At the r2SCAN level, In2SSe2 (I41md) shows a hole mass (harmonic mean over directions) of 0.523 m_e. As measured, SrS2 (C2/c) has a highest zone-centre phonon of 474 cm⁻¹ (nanostructure, Raman). At the PBEsol level, SrS$_2$ (I4/mcm) (remark: without LO-TO splitting) shows a highest zone-center phonon of 476 cm-1. According to r2SCAN, VMoIrAu (Pmmm) has a density of states within about 0.2 eV of the Fermi level of 0.649 states/eV per atom, a mean Fermi velocity of 4.104 10⁵ m/s, a Drude plasma energy (mean over directions) of 5.265 eV and a resistivity times mean free path, ρλ (mean over directions) of 10.09 10⁻¹⁶ Ω m². At the PBEsol level, Ba$_3$SrAsSbBr$_2$ (Pm) (remark: doubtful) shows a static dielectric constant of 16.9.